Computed values

Q: What does DFT (r2SCAN) give for Sc2C in Fd-3m?
A: The Fermi-level DOS projected onto Sc 3d orbitals (per eV per Sc atom) is 0.64 and the Fermi-level DOS projected onto C 2p orbitals (per eV per C atom) is 0.062.

Q: What does DFT (r2SCAN) give for Tl2CaHgF6 in P-1?
A: The cell volume per atom is 18 Å³ per atom.

Task: estimate the DFT (r2SCAN) result for Mg2CuGa6 in C2/m.
Answer: density of states at the Fermi level 0.33 per eV per atom

Q: What does DFT (r2SCAN) give for MgRhZn6 in P6/mmm?
A: The spectral width of the indefinite-permittivity range is 0.00 eV and the average interband dielectric loss factor ε″ over the 800–2500 nm band is 38.

Q: What does DFT (r2SCAN) give for ZnO in Pbca?
A: The calculated min. direct gap is 1.24 eV.
Experiment gives ZnO (P63mc) a band gap of 3.37 eV (powder, 10 K, photoluminescence).

Q: What does DFT (r2SCAN) give for the 119Sn Mössbauer spectrum of Y6IrSn2 in P-62m?
A: The Sn isomer shift relative to CaSnO3 or SnO2 is 1.75 mm/s, the quadrupolar splitting for Sn is -0.16 mm/s, the EFG Vzz (Sn) is 1.96 ×10²¹ V/m² and the EFG asymmetry parameter η at the Sn site is 0.00.

Q: What does r2SCAN shifted to the HSE06 gap give for CsCr3S3 in P63/m?
A: The long-wavelength refractive index is 2.56, the electronic contribution to the dielectric constant is 6.54, the real part of the complex refractive index at 589 nm is 3.20, the zero-frequency electronic birefringence Δn(0) is 0.398, the Δn(589 nm) is 1.689 and the direct-transition absorption onset at α = 1 × 10⁴ cm⁻¹ is 1.88 eV.

Q: What does r2SCAN+rVV10 give for RaCdOSe in P63mc?
A: The average atomic basin volume of radium from Bader analysis is 30.8 Å³, the average atomic basin volume of cadmium from Bader analysis is 21.4 Å³, the average atomic basin volume of oxygen from Bader analysis is 18.4 Å³ and the average atomic basin volume of selenium from Bader analysis is 34.7 Å³.

Q: What does r2SCAN+rVV10 give for Ba2SiTe5 in Pnma?
A: The distance to the convex hull is 0.0 meV atom⁻¹, the atomisation energy per atom is 3.86 eV/atom, the crystallographic density Dx is 5.54 g/cm3 and the spin-orbit-corrected formation energy per atom is -1.129 eV/atom.

Task: estimate the DFT (r2SCAN) result for La8RuZn2 in C2/m.
Answer: shear modulus 11.4 GPa, elastic modulus (E) 30.3 GPa, ν 0.33, crystallographic density Dx 6.55 g/cm3, inverse volume compressibility 27.3 GPa and universal anisotropy 1.8

Q: What does r2SCAN+rVV10 give for C12H12Ag2N8Zn in P-42_1c?
A: The calculated band gap Eg is 4.0 eV.

Task: estimate the r2SCAN+U result for K2U3WO12 in P-1.
Answer: cell volume per atom 19 Å³ per atom